Simulation summary

With PET-OMat-S+D3(BJ) (machine-learned potential), we obtain for triclinic CaGe2O5 (under 3 GPa pressure) a V/N of 11.3 A^3/atom. Experiment gives CaGe2O5 (P-1) at ambient pressure a volume of 11.35 Å³/atom (diffraction).
With HSE06, we obtain for Ba2MgS2Br2 in No. 139 a unit-cell parameter a of 4.962 Å, a c lattice constant of 16.67 Å, a crystal density of 4.232 g/cm3, a mean NN distance of 2.826 Å, a minimum first-shell distance around Mg of 2.481 Å and a distance from Mg to its farthest first-shell neighbor of 2.481 Å.
With HSE06+D3(BJ), we obtain for C6Br3F3 in No. 15 a calculated direct band gap of 4.065 eV.
With LDA, we obtain for MnGe in No. 198 a net magnetization of 1.00 Bohr magnetons per atom. In the lab, it shows a saturation moment per atom of 1 μB (cubic B20 (FeSi type), ceramic, high-field magnetisation).
With LDA, we obtain for CrAl2 in Pnma (spins alternating (010) planes) a net magnetization of 0.00 Bohr magnetons per atom.
Calculations on USi3 in No. 221 ((001) plane strained biaxially by +0.5%) with OFR2 yield a V/N of 16.0 A^3/atom. In the lab, unstrained USi3 (Pm-3m) shows a volume of 16.44 Å³/atom (diffraction).
Calculations on Li2CuCl3 in No. 139 with MACE-MPA-0 (machine-learned potential) yield an E_form of -1.38 eV/atom.
Calculations on Zn5Ir6Al in No. 71 (under uniaxial strain of -1% in the [100] direction) with PBEsol yield a density of states N(E) averaged over approximately EF ± 0.4 eV of 0.724 states/eV per atom, a strain energy of 1.143 meV atom⁻¹ and a uniaxial stress (tension positive) of -2.719 GPa.
Calculations on NbW4PtAl2 in No. 6 with PBEsol yield an E_form of -0.08 eV/atom.
With SevenNet-0 (machine-learned potential), we obtain for Sc4P3S in No. 65 ((100) plane strained biaxially by +0.8%) a strain energy of 1.153 meV atom⁻¹ and an avg. in-plane stress (+ = tension) of 1.221 GPa.
With HSE06+D3, we obtain for ordered GaI0.5Br0.5 in No. 12 ((001) plane strained biaxially by -2.4%) a unit-cell parameter a of 8.711 Å, a cell parameter along the b axis of 4.511 Å, a c lattice constant of 14.74 Å, a crystal density of 4.086 g/cm3, a mean NN distance of 2.533 Å and a minimum first-shell distance around Br of 2.550 Å.
With r2SCAN+rVV10+SOC, we obtain for In7GaN5Sb3 in No. 160 (remark: doubtful: it includes the strain energy of another functional's geometry) an E_form of 0.07 eV/atom.
With PET-OMat-S (machine-learned potential), we obtain for Ir4ZnGa3 in No. 166 an E_form of -0.38 eV/atom.
Calculations on 2H-WS2 with r2SCAN+rVV10 yield a V/N of 18.1 A^3/atom. In the lab, it shows a volume of 17.68 Å³/atom (diffraction).
Calculations on SrBi2O6 in No. 162 (under uniaxial strain of +2% in the [11-20] direction) with MACE-MPA-0+D3(BJ) (machine-learned potential) yield a strain energy of 2.184 meV atom⁻¹ and a uniaxial stress (tension positive) of 2.163 GPa.
Calculations on LaCu2BiO2Se2 in No. 99 with r2SCAN yield a calculated electronic band gap of 0.44 eV.
Calculations on Mg2Si in Fm-3m (+1.6% uniaxial strain along [111]) with optB88-vdW (remark: without LO-TO splitting) yield a maximum zone-center phonon frequency (no LO-TO splitting) of 276 cm^-1. Measurements on unstrained Mg2Si (Fm-3m) find a highest zone-centre phonon of 266.9 cm⁻¹ (300 K, infrared-active TO mode).
Calculations on Fe2Ni3Ge in P-3m1 (at 4.5 GPa) with TM yield a net magnetization of 0.98 Bohr magnetons per atom.
Calculations on V4Ru3Co in No. 123 with optPBE-vdW yield a density of states N(E) averaged over approximately EF ± 0.2 eV of 1.324 states/eV per atom, a spin polarisation in the vicinity of the Fermi level of -13.03 % and a highest spin magnetic moment among all atomic sites of 0.888 Bohr magnetons.
With MACE-MPA-0 (machine-learned potential), we obtain for La2Ni3ZnSb4 in No. 115 an E_form of -0.65 eV/atom.
With LDA, we obtain for PdAuAl2 in No. 123 an E_form of -0.63 eV/atom.
With PBEsol, we obtain for Na3RhO4 in I4/mmm a V/N of 13.2 A^3/atom.
With r2SCAN, we obtain for K2Pd2CoS4 in No. 69 (opposite spins on successive (010) layers) a net magnetization of 0.00 Bohr magnetons per atom.
Calculations on Li2SnF6 in No. 146 with PBEsol yield a CBM effective mass of 0.85 m0.